Compound, Space group, Case, Theory, Remark, Result, lab value
monoclinic lanthanum monosilicate, -, -, BLYP, -, calculated largest energy gap near the Fermi level 4.548 eV; calculated highest occupied to lowest unoccupied eigenvalue gap 4.548 eV, "optical gap 4.94 eV (undoped, indirect Tauc plot, diffuse reflectance)"
Hf3Se10Zr2, -, "vanadium dopant on a zirconium site in a sheet, 1 in 4", WC, "doubtful: the moment doesn't fit the electron count, so bands are partly filled on this k-mesh", calculated largest energy gap near the Fermi level 0.253 eV; calculated highest occupied to lowest unoccupied eigenvalue gap 0.000 eV, -
Bi2CaO6Sn, No. 146, "neutral oxygen vacancy (3-fold site), 40-atom cell", PBEsol, -, calculated largest energy gap near the Fermi level 1.851 eV; calculated highest occupied to lowest unoccupied eigenvalue gap 1.851 eV, -
wolframite-type NiMoO4, P2/c, -, r2SCANh, not the ground state, calculated largest energy gap near the Fermi level 2.638 eV; calculated highest occupied to lowest unoccupied eigenvalue gap 2.638 eV; maximum site-projected spin moment 1.717 Bohr magnetons, "band gap 1.7 eV (polycrystal, 295 K, optical reflectance edge); NiMoO4 (C2/m): ordered moment 1.45 μB (for Ni, 1.5 K, neutron powder diffraction)"
As7In8Sb, No. 115, -, PBE0, -, calculated largest energy gap near the Fermi level 0.708 eV; calculated highest occupied to lowest unoccupied eigenvalue gap 0.708 eV, -
BaHIS, No. 186, -, AM05, -, calculated largest energy gap near the Fermi level 3.927 eV; calculated highest occupied to lowest unoccupied eigenvalue gap 3.927 eV, -
ScAgZrSe4, Imma, "N substituting for Se (next to 1 Ag, 2 Sc and 1 Zr), 1 in 32", HSE06, "doubtful: the k-mesh, or the interpolation on it, may be too coarse", calculated largest energy gap near the Fermi level 1.009 eV, -
rhombohedral bismuth triselenide, No. 166, -, CAM-B3LYP, -, calculated largest energy gap near the Fermi level 2.955 eV; calculated highest occupied to lowest unoccupied eigenvalue gap 2.955 eV, "band gap 0.3 eV (rhombohedral, single crystal)"
ringwoodite (dimagnesium silicate), -, "selenium dopant on an oxygen site, 1 in 16", PBEsol, -, calculated largest energy gap near the Fermi level 2.064 eV; calculated highest occupied to lowest unoccupied eigenvalue gap 2.064 eV, "undoped Mg2SiO4 (forsterite, Pnma): band gap 8.7 eV (300 K, normal-incidence specular reflectance)"
manganese(II) selenide, No. 25, "chromium dopant on a manganese site (7-fold site), 1 in 12", HISS, -, calculated largest energy gap near the Fermi level 2.398 eV; calculated highest occupied to lowest unoccupied eigenvalue gap 2.398 eV; net μ_spin per cell 1 Bohr magnetons; maximum site-projected spin moment 4.568 Bohr magnetons, "undoped MnSe (NaCl type, Fm-3m): band gap 2.5 eV"
LiCaGaN2, P21/c, "Co substituting for Li, 25% Co", HSE12, -, calculated largest energy gap near the Fermi level 2.157 eV; calculated highest occupied to lowest unoccupied eigenvalue gap 2.157 eV; net μ_spin per cell 2 Bohr magnetons; maximum site-projected spin moment 1.907 Bohr magnetons, -
Ag2PdO2, Immm, "N substituting for O, 25% N", mBJ, -, calculated largest energy gap near the Fermi level 0.482 eV; calculated highest occupied to lowest unoccupied eigenvalue gap 0.000 eV, -
Hg2Te5Zn3, No. 8, "neutral tellurium self-interstitial, 30-atom cell", HSE06, -, calculated largest energy gap near the Fermi level 0.802 eV; calculated highest occupied to lowest unoccupied eigenvalue gap 0.802 eV, -
At2Sn, -, "indium dopant on a tin site in a sheet, 1 in 12", HISS, doubtful, calculated largest energy gap near the Fermi level 0.794 eV, -
HfO8Ti3, No. 71, "fluorine dopant on an oxygen site (site 2 of 3), 1 in 32", CAM-B3LYP, doubtful, calculated largest energy gap near the Fermi level 4.023 eV; calculated highest occupied to lowest unoccupied eigenvalue gap 4.023 eV, -
tetragonal zircon bismuth orthovanadate, No. 141, "gadolinium dopant on a bismuth site, 1 in 6", DD-RSH-CAM, -, calculated largest energy gap near the Fermi level 4.552 eV; calculated highest occupied to lowest unoccupied eigenvalue gap 4.552 eV; net μ_spin per cell 7 Bohr magnetons; maximum site-projected spin moment 6.951 Bohr magnetons, -
Al3In5Sb8, No. 38, "germanium dopant on an antimony site (site 4 of 6), 1 in 16", LDA, -, calculated largest energy gap near the Fermi level 0.318 eV; calculated highest occupied to lowest unoccupied eigenvalue gap 0.000 eV, -
Na2Ba2UO2S4, P-1, "P substituting for O, 1 in 6", HSE06, doubtful, calculated largest energy gap near the Fermi level 1.491 eV, -
LiV3O8, P21/m, -, HSE06, -, calculated largest energy gap near the Fermi level 3.035 eV; calculated highest occupied to lowest unoccupied eigenvalue gap 3.035 eV, -
Br6GeHgTl2, No. 146, "indium dopant on a thallium site (site 1 of 2), 1 in 6", PBEsol, -, calculated largest energy gap near the Fermi level 0.565 eV; calculated highest occupied to lowest unoccupied eigenvalue gap 0.565 eV, -
In3GaP4, I-42m, "neutral Ga-on-In antisite (site 1 of 2), 32-atom cell", HSE06, -, calculated largest energy gap near the Fermi level 1.573 eV; calculated highest occupied to lowest unoccupied eigenvalue gap 1.573 eV, "In0.75Ga0.25P (P63mc): band gap 1.6 eV (nanostructure, 10 K, photoluminescence assigned to band-to-band emission)"
Cr3FeMn2O8, No. 166, "neutral antisite iron on the manganese sublattice, 28-atom cell", HSE06, -, calculated largest energy gap near the Fermi level 1.079 eV; calculated highest occupied to lowest unoccupied eigenvalue gap 0.737 eV; net μ_spin per cell 7 Bohr magnetons; maximum site-projected spin moment 4.465 Bohr magnetons, -
Cu2CdSiSe2Te2, Fmm2, -, LDA, -, calculated largest energy gap near the Fermi level 0.208 eV; calculated highest occupied to lowest unoccupied eigenvalue gap 0.208 eV, -
2H-carborundum, No. 186, "hydrogen dopant on a silicon site, 1 in 24", HSE06, doubtful, calculated largest energy gap near the Fermi level 1.492 eV, "undoped SiC (2H, P63mc): band gap 3.3 eV"
S3SeW2, No. 44, "neutral selenium vacancy, 24-atom cell", HSE06+D3(BJ), -, calculated largest energy gap near the Fermi level 1.011 eV; calculated highest occupied to lowest unoccupied eigenvalue gap 1.011 eV, -
Cd3Hg3S4Te2, No. 156, "neutral sulfur vacancy (site 1 of 4), 48-atom cell", CAM-B3LYP+SOC, -, calculated largest energy gap near the Fermi level 2.207 eV; calculated highest occupied to lowest unoccupied eigenvalue gap 2.207 eV, -
Ga3Al5P8, R3m, -, HSE06, -, calculated largest energy gap near the Fermi level 2.240 eV; calculated highest occupied to lowest unoccupied eigenvalue gap 2.240 eV, -
2H-copper(I) aluminate, -, -, mTASK, -, calculated largest energy gap near the Fermi level 2.697 eV; calculated highest occupied to lowest unoccupied eigenvalue gap 2.697 eV, -
lutetium aluminum garnet (Lu3Al5O12), -, "yttrium dopant on a lutetium site, 1 in 12", r2SCAN, -, calculated largest energy gap near the Fermi level 5.247 eV; calculated highest occupied to lowest unoccupied eigenvalue gap 5.247 eV, "undoped Lu3Al5O12 (garnet, Ia-3d): band gap 7.0 eV"
OSiSr3, No. 74, "germanium dopant on a silicon site, 1 in 8", HSE06, -, calculated largest energy gap near the Fermi level 0.604 eV; calculated highest occupied to lowest unoccupied eigenvalue gap 0.604 eV, "OSiSr3 (Pnma): optical gap 0.84 eV (from a Tauc plot for a direct gap, at room temperature, by diffuse reflectance, on a pressed powder)"
Hg3S2F2, I213, "neutral F interstitial, 28-atom cell", PBEsol, doubtful, calculated largest energy gap near the Fermi level 0.471 eV, -
pyrochlore indium digermanate, -, "hydrogen dopant on an oxygen site (4-fold site), 1 in 28", r2SCAN, -, calculated largest energy gap near the Fermi level 2.463 eV; calculated highest occupied to lowest unoccupied eigenvalue gap 0.000 eV, undoped In2Ge2O7 (C2/m): band gap 4.43 eV